3R-gallium selenide, under uniaxial strain of +1.5% in the [11-20] direction
functional: SevenNet-l3i5+D3(BJ) (machine-learned potential)
E_strain: 1.130 meV/atom
stress along the uniaxial loading direction (positive for tension): 0.974 GPa

tetragonal PdPb3P4 (I-42m, #121)
functional: optB86b-vdW
density of states within about 0.2 eV of the Fermi energy: 0.268 states/eV per atom

monoclinic KAuTeSe2 (C2/c, #15)
functional: DFT-PBEsol
lowest zone-center optical phonon frequency (negative if imaginary): 28.78 cm-1

tetragonal Ru3CoAl4 (I4/mmm, #139), ε_biax = +1.5% in the (110) plane
functional: DFT (LDA)
density of states within about 0.2 eV of the Fermi energy: 0.662 states/eV per atom
E_strain: 6.535 meV/atom
mean in-plane stress σ∥ (positive = tensile): 5.293 GPa

tetragonal Co4Rh5Zn (P4/mmm, #123)
functional: MACE-MPA-0 (machine-learned potential)
compression modulus: 205 GPa

rhombohedral NaZn4As3 (R-3m, #166), under uniaxial strain of +0.8% in the [11-20] direction
functional: DFT-r2SCAN
atomic volume: 20 A^3/atom
lab value: unstrained NaZn4As3 (R-3m): volume = 20.61 Å³/atom (200 K, diffraction)

trigonal W3Se2Te4 (P3m1, #156)
functional: DFT (LDA)
computed bandgap: 0.3 eV

tetragonal Cu3AsTe4 (I-42m, #121)
functional: PET-OMat-S (machine-learned potential)
remark: without LO-TO splitting
highest phonon wavenumber at q = 0 (without LO–TO splitting): 183 cm-1